Calculated properties

Calculations on LaScAl2O6 (Imm2) with GGA-PBEsol yield a volume of 10.2 Å³/atom.
With GGA-PBE, we obtain for Be3CaO4 (Amm2) a lowest optical phonon at the zone centre (negative if imaginary) of -81.68 cm⁻¹.
Calculations on Ti3V2N5 (R-3m, #166) (+3% strain applied along the [0001] axis) with LDA yield a density of states within about 0.2 eV of the Fermi level of 0.529 states/eV per atom.
With Stillinger-Weber (force field), we obtain for HgZnTe2 (P63mc) a volume of 30.9 Å³/atom.
With GGA-PBE, we obtain for Ag2CdSiSe4 (Ama2, #40) an energy relative to the I-4 order of 8.071 meV/atom.
Calculations on YSe (Fm-3m, #225) (at the lattice parameters of YS) with GGA-PBEsol yield a mean distance to the nearest neighbour of 2.727 Å and a mean distance from the Se site to its 6 nearest neighbours of 2.727 Å.
With PBE0, we obtain for H2CoO2 (C2/m) a net magnetic moment of 0.00 μB/atom.
With B3LYP, we obtain for GeSi2N4 (Pm, #6) (under an applied pressure of 15 GPa) a calculated band gap of 6.00 eV.
Calculations on Ru2Nb3N5 (R-3m, #166) (under an applied pressure of 9 GPa) with LDA yield a density of states within about 0.2 eV of the Fermi level of 0.361 states/eV per atom.
Calculations on a sheet of CrOCl (under an in-plane biaxial strain of +2.4%) with GGA-PBEsol yield a net magnetic moment of 1.00 μB/atom.
With LDA, we obtain for CoVS4 (Cmmm, #65) a density of states within about 0.2 eV of the Fermi level of 0.640 states/eV per atom.
Calculations on ordered PbS0.25Se0.25Te0.5 (C2/m, #12) with GGA-PBE (remark: doubtful) yield a hole mass (harmonic mean over directions) of 0.136 m_e.
With r²SCAN, we obtain for Li2TaNbS6 (R3) (+2% biaxial strain in the (0001) plane) a hole mass (harmonic mean over directions) of 0.828 m_e.
Calculations on O3-LiCoO2 with HSE yield a calculated smallest direct gap of 4.346 eV.
Calculations on MgZn4O5 (I-4m2) with SevenNet-0 (machine-learned potential) yield a shear modulus (Hill average) of 38.52 GPa, a Young's modulus (Hill average) of 104.9 GPa, an elastic constant C11 of 197.3 GPa, an elastic constant C12 of 67.42 GPa, an elastic constant C13 of 114.2 GPa and an elastic constant C33 of 147.5 GPa.
Calculations on alpha-Ga2O3 (R-3c, #167) (-0.8% (0001) biaxial strain) with GGA-PBEsol yield a volume of 9.6 Å³/atom. In the lab, unstrained Ga2O3 (C2/m) shows a volume of 10.44 Å³/atom (273 K, diffraction).
Calculations on hcp Sc (P63/mmc) with r²SCAN yield a lowest optical phonon at the zone centre (negative if imaginary) of 128.6 cm⁻¹.
With GGA-PBE, we obtain for ordered Sn0.75Ge0.25O2 (Pmm2, #25) a formation energy of -1.60 eV/atom.
Calculations on Nb6AlAs (Pm-3, #200) with WC yield a density of states within about 0.2 eV of the Fermi level of 1.223 states/eV per atom.
Calculations on Hg3Se2Te (P-3m1) with RPBE (remark: doubtful) yield a density of states within about 0.2 eV of the Fermi level of 0.474 states/eV per atom.
Calculations on SnMgO2 (P2_1/m, #11) with PBE+D3(BJ) yield a volume of 15.8 Å³/atom.
With LDA+U, we obtain for sulvanite-type Cu3TaSe4 (uniaxially strained by +2.4% along [111], zero transverse strain) a calculated smallest direct gap of 2.131 eV.
With PBE0, we obtain for TiSiC2 (P63mc) (-3% uniaxial strain along [0001]) a calculated smallest direct gap of 2.848 eV.
With r²SCAN, we obtain for TiGeO4 (F-43m, #216) a formation energy of -2.44 eV/atom.
With r²SCAN, we obtain for TlTe (I4/mcm, #140) a formation energy of -0.29 eV/atom. Experiment gives TlTe (I4/mcm) a formation enthalpy of -45 kJ/mol, or -0.233 eV per atom (at 298 K, by electromotive force measurements).
With GGA-PBEsol, we obtain for a sheet of NiFePBr (+0.8% uniaxial strain in its plane, at right angles to a shortest lattice vector) a transverse strain in the plane of -0.194 %.
With LDA, we obtain for AsI3 (R-3, #148) (uniaxially strained by +2% along [1-100], zero transverse strain) a mean electron effective mass of 0.74 m_e.
Calculations on ordered In0.5Ga0.5Sb (Cm, #8) with LDA yield a calculated band gap of 0.00 eV. In experiments on In0.5Ga0.5Sb (alloy, F-43m), the band gap is 0.43 eV.
Calculations on Hg3S2Te (C2, #5) (+1.2% (100) biaxial strain) with PBE+D3 yield an energy relative to the unstrained cell of 1.173 meV/atom and a mean in-plane stress, positive in tension of 0.550 GPa.
With GGA-PBEsol, we obtain for a sheet of ordered HfS1.25Te0.5Se0.25 (remark: doubtful) a density of states within about 0.2 eV of the Fermi level of 0.081 states/eV per atom.
With PET-OMAD-S (machine-learned potential), we obtain for Ni3Au2Cd3 (Pmmm, #47) ((001)-plane biaxial strain: +1.6%, cell clamped out of plane) a lowest optical phonon at the zone centre (negative if imaginary) of 56.65 cm⁻¹.
With GGA-PBE, we obtain for SrCaHfRuO6 (I-4) a net magnetic moment of 0.20 μB/atom.